Calculations on the (001) surface of Ru2Al3 [I4/mmm] with learned potential, on a structure that it relaxed and DFT didn't yield a H adsorption energy from a machine-learned potential (structure relaxed with the same potential) of -0.03 eV, a MLIP adsorption energy of CH$_{3}$ (MLIP-relaxed structure) of 0.26 eV and a ΔE_H* − ΔE_CH$_{3}$* (ML potential, structure optimized with the same potential) of -0.29 eV. With r2SCAN+rVV10, we obtain for a (120)-oriented surface of orthorhombic LaInO$_{3}$ a specific surface energy of 1.53 J/m^2. With DFT-r2SCAN, we obtain for orthorhombic K$_{2}$SnO$_{2}$ [P2$_{1}$2$_{1}$2$_{1}$] a V/N of 21.8 Å³/atom. With DFT-HSE06, we obtain for cubic TlPaO$_{3}$ [Pm$\bar{3}$m] a calculated smallest direct gap of 4.20 eV. Calculations on a (22$\bar{1}$)-oriented surface of monoclinic ScHf$_{10}$N$_{12}$ [C2/m] with DFT-r2SCAN yield an E$_{vac}$ − E$_{F}$ of 2.45 eV. With DFT-r2SCAN, we obtain for a (111)-oriented surface of C15 LaRu$_{2}$ (another cut) a specific surface energy of 1.40 J/m^2. Calculations on −1.2% strained Pt/Pd/Rh(111) at 150 °C with RPBE yield a d-band centroid of -2.24 eV and a minimum exchange energy with the second layer of 0.00 eV. With r2SCAN+rVV10, we obtain for orthorhombic SrTh$_{4}$Co$_{3}$Ni [Pmmn] an enthalpy of formation of -0.16 eV/atom. With DFT-r2SCAN, we obtain for cubic TiP$_{2}$O$_{7}$ [Pa$\bar{3}$] a calculated band gap of 3.29 eV. With DFT-r2SCAN, we obtain for cubic KNa$_{3}$O$_{2}$ [Pn$\bar{3}$m] a total magnetic moment per atom of 0.00 μ_B/atom. With DFT-HSE06, we obtain for RhAg3Cl6 [P2_1/c] a calculated smallest direct gap of 2.52 eV. With r2SCAN+rVV10, we obtain for a (10$\bar{1}$3)-oriented surface of hexagonal SrCuSi [P6$_{3}$/mmc] a specific surface energy of 1.15 J/m^2. Calculations on GaAs, doped with 10^19 cm⁻³ Mg and 10^17.5 cm⁻³ O, grown at 550 °C with anion share 0.5 with VASP (PBEsol) yield a base-10 logarithm of the hole concentration per cm³ of 18.99, a log10 of the number of compensating elementary charges per cm³ of 13.24 and a μ − μ$_{sat}$ of 1.15 eV. With r2SCAN+rVV10, we obtain for trigonal BiSCl [P$\bar{3}$m1] a calculated smallest direct gap of 1.52 eV. Measurements on BiSCl (Pnma) find a band gap of 1.89 eV (experimental value quoted from Springer Materials). Calculations on tetragonal Ba$_{2}$PdO$_{2}$Cl$_{2}$ [I4/mmm] with DFT-HSE06 yield a calculated smallest direct gap of 1.52 eV. Calculations on wolframite InNbO$_{4}$ with r2SCAN+rVV10 yield a crystallographic density D$_{x}$ of 6.27 g/cc, a formation energy with respect to competing phases of -58 meV atom⁻¹ and a cohesive energy E$_{c}$ of 6.03 eV/atom. Calculations on AgMg (B$_{2}$) at magnesium richness 0.27 with PBE surface energies in the Wulff construction yield an area fraction of {100} facets of 13.5 % and a fraction of the surface made up of the dominant crystal faces of 79.6 %. Calculations on cubic Ce$_{3}$ThN$_{4}$ [Pm$\bar{3}$m] with DFT-r2SCAN yield a total magnetic moment per atom of 0.28 μ_B/atom. With r2SCAN+rVV10, we obtain for orthorhombic KNO$_{2}$ [Imm2] a crystallographic density D$_{x}$ of 1.98 g/cc, a formation energy with respect to competing phases of 34 meV atom⁻¹ and a cohesive energy E$_{c}$ of 3.87 eV/atom. Experiment gives KNO2 (phase not stated) a density of 1.91 g/cm³ (298 K). With G0W0 from r2SCAN, we obtain for monoclinic Ca$_{3}$CdS$_{4}$ [C2/m] a smallest direct quasiparticle gap from G0W0 on top of r2SCAN of 4.32 eV and a ΔE$_{g}$ (direct minus fundamental, G0W0 from r²SCAN) of 0.02 eV. Calculations on the CF$_{3}$OH···SH(CH$_{3}$) complex with B3LYP-D3(BJ) yield a donor X–H bond elongation of 2.23 pm. With PBEsol ΔSCF, scaled to measurement, we obtain for tetragonal SrAlH$_{4}$I [P4/n] an estimated lowest 4f→5d absorption energy of Ce³⁺ of 3.12 eV. Calculations on Ca2IrTaO6 [R-3] with DFT-r2SCAN yield a V/N of 11.9 Å³/atom. Calculations on the (211) surface of OsAl12 [Im-3] with DFT-r2SCAN yield an E$_{vac}$ − E$_{F}$ of 4.15 eV. With DFT-r2SCAN, we obtain for Pr2InGaO6 [R-3] (remark: 4f moments left out) a total magnetic moment per atom of 0.00 μ_B/atom. With r2SCAN+rVV10, we obtain for tetragonal RbIF [I4/mmm] an enthalpy of formation of -1.93 eV/atom. With r2SCAN+rVV10, we obtain for tetragonal CsPd$_{2}$Sb$_{2}$ [I4/mmm] a crystallographic density D$_{x}$ of 6.68 g/cc, a formation energy with respect to competing phases of 66 meV atom⁻¹, a cohesive energy E$_{c}$ of 3.53 eV/atom and a N(E$_{F}$) of 0.47 per eV per atom. Calculations on matlockite-type BaHCl with DFT-HSE06 yield a calculated smallest direct gap of 4.52 eV. Calculations on the (001) surface of Pd5PbP [P4/mmm] with RPBE yield an adsorption energy of atomic hydrogen at the GGA-RPBE level of -0.24 eV, an adsorption energy of atomic sulfur at the GGA-RPBE level of -0.72 eV and a hydrogen adsorption energy minus sulfur adsorption energy calculated with the RPBE functional of 0.48 eV. With DFT-r2SCAN, we obtain for tetragonal GdCoIn$_{5}$ [P4/mmm] a total magnetic moment per atom of 0.00 μ_B/atom. With HSE (25% exact exchange in Si, 33% in Ge), we obtain for Ga-doped Si (10^20.4 cm⁻³) grown at 900 °C an acceptor energy level of 0.0513 eV. Calculations on Pt/Pd(111) at +1% strain with RPBE with the computational hydrogen electrode yield an oxygen reduction overvoltage of 0.556 V.